Simulation summary

Task: estimate the r2SCAN result for AsTe2 (C2/m) (shear strain of +4.5% between the [001] and [010] directions) (remark: without LO-TO splitting).
Answer: highest Γ-point phonon frequency 205 cm^-1

Q: What does r2SCAN give for BiTaO4 (Cmc21) (remark: without LO-TO splitting)?
A: The highest Γ-point phonon frequency is 913 cm^-1.

Task: estimate the PBEsol result for In2Ga3As4Sb (R3m) (remark: without LO-TO splitting).
Answer: highest Γ-point phonon frequency 251 cm^-1

Q: What does PBEsol give for the potassium mercury aluminum sulfide KHg2AlS4 (I222) (P = 1.5 GPa) (remark: without LO-TO splitting)?
A: The highest Γ-point phonon frequency is 444 cm^-1.

Q: What does HSE06 give for Be2SnSiAs4 (I-4) (+1.6% (110) biaxial strain, out-of-plane dimension fixed) (remark: without LO-TO splitting)?
A: The highest Γ-point phonon frequency is 530 cm^-1.

Q: What does LDA give for BeSe (beryllium selenide) (P4/nmm) (uniaxial ε_[100] = +1%, ε⊥ = 0) (remark: without LO-TO splitting)?
A: The highest Γ-point phonon frequency is 616 cm^-1.
In experiments on BeSe (F-43m), the highest zone-centre phonon is 501 cm⁻¹ (film, Raman scattering).

Q: What does r2SCAN give for RbMgSbI6 (P312) (at 2 GPa) (remark: without LO-TO splitting)?
A: The highest Γ-point phonon frequency is 228 cm^-1.

Q: What does LDA give for the Rb-Pt compound Rb2Pt (Fm-3m) (remark: without LO-TO splitting)?
A: The highest Γ-point phonon frequency is 89 cm^-1.

Task: estimate the HSE06 result for ordered PtSe0.5S0.5 (Fmmm) (remark: without LO-TO splitting).
Answer: highest Γ-point phonon frequency 408 cm^-1

Q: What does PET-OMat-S (machine-learned potential) give for the Ti-Ir compound TiIr7 (Fm-3m) (biaxially strained by -1% in the (001) plane) (remark: without LO-TO splitting)?
A: The highest Γ-point phonon frequency is 212 cm^-1.

Task: estimate the optB88-vdW result for TaPd (P4/nmm) (remark: without LO-TO splitting).
Answer: highest Γ-point phonon frequency 189 cm^-1

Q: What does r2SCAN give for Li3PSe4 (Pmn21) (remark: without LO-TO splitting)?
A: The highest Γ-point phonon frequency is 448 cm^-1.

Task: estimate the HSE06 result for Mn2CoSn3 (Cmmm) (remark: without LO-TO splitting).
Answer: highest Γ-point phonon frequency 253 cm^-1

Q: What does PET-OMAD-S (machine-learned potential) give for the hafnium tantalum nitride HfTaN2 (P-3m1) (remark: without LO-TO splitting)?
A: The highest Γ-point phonon frequency is 493 cm^-1.

Q: What does PET-OMAD-S (machine-learned potential) give for ordered ZnS0.75Te0.25 (P3m1) (remark: without LO-TO splitting)?
A: The highest Γ-point phonon frequency is 335 cm^-1.

Q: What does PET-MAD-S 1.6 (machine-learned potential) give for Pd5In (R32) (remark: without LO-TO splitting)?
A: The highest Γ-point phonon frequency is 199 cm^-1.

Task: estimate the PET-MAD-S 1.6+D3(BJ) (machine-learned potential) result for the calcium magnesium bismuth chloride CaMgBiCl (R-3m) (remark: without LO-TO splitting).
Answer: highest Γ-point phonon frequency 252 cm^-1

Q: What does HSE06 give for the yttrium ruthenium gallium carbide YRu2Ga2C (P4/mmm) (lattice fixed to that of YFe2Ga2C) (remark: without LO-TO splitting)?
A: The highest Γ-point phonon frequency is 745 cm^-1.

Q: What does PBEsol give for the Fe-Co compound Fe2Co (I4/mmm) (P = 12 GPa) (remark: without LO-TO splitting)?
A: The highest Γ-point phonon frequency is 345 cm^-1.

Task: estimate the PBEsol result for Pb3SnSe4 (Cmmm) (remark: without LO-TO splitting).
Answer: highest Γ-point phonon frequency 148 cm^-1

Q: What does r2SCAN give for InAl3PSb3 (R3m) (ε_[11-20] = -3%, uniaxial) (remark: without LO-TO splitting)?
A: The highest Γ-point phonon frequency is 425 cm^-1.

Q: What does PBEsol give for Mn2B (dimanganese boride) (I4/mcm) (biaxially strained by -1% in the (100) plane) (remark: without LO-TO splitting)?
A: The highest Γ-point phonon frequency is 651 cm^-1.

Task: estimate the PBEsol result for ZnSe (zinc selenide) (biaxially strained by -1% in the (110) plane) (remark: without LO-TO splitting).
Answer: highest Γ-point phonon frequency 215 cm^-1
Experimentally, unstrained ZnSe (zincblende, F-43m) has a highest zone-centre phonon of 207 cm⁻¹ (Raman scattering).

Q: What does PBEsol give for alpha-zinc diphosphide (P43212) (remark: without LO-TO splitting)?
A: The highest Γ-point phonon frequency is 475 cm^-1.